Computed values

1. YZr4N4 (C2/m): anisotropic Eliashberg theory in PBEsol superconducting temperature by anisotropic Eliashberg theory 3.5 K
2. alpha-titanium silicon carbide: anisotropic Eliashberg theory in PBEsol superconducting temperature by anisotropic Eliashberg theory 0.0 K
3. NaAu4In2 (I4/mcm): anisotropic Eliashberg theory in PBEsol superconducting temperature by anisotropic Eliashberg theory 0.2 K
4. NbGe2 (P6222): anisotropic Eliashberg theory in PBEsol superconducting temperature by anisotropic Eliashberg theory 3.6 K [experiment: superconducting temperature 2 K (roughly, by heat capacity, on a single crystal)]
5. cubic dysprosium monoselenide (Fm-3m, No. 225): anisotropic Eliashberg theory in PBEsol superconducting temperature by anisotropic Eliashberg theory 3.5 K
6. monoclinic Sc<sub>2</sub>Ti<sub>2</sub>N<sub>3</sub> (C2/m, No. 12): anisotropic Eliashberg theory in PBEsol superconducting temperature by anisotropic Eliashberg theory 0.4 K
7. rhombohedral InSnTe<sub>2</sub> (R-3m, No. 166): anisotropic Eliashberg theory in PBEsol superconducting temperature by anisotropic Eliashberg theory 3.4 K
8. CrB-type strontium monosilicide: anisotropic Eliashberg theory in PBEsol superconducting temperature by anisotropic Eliashberg theory 0.0 K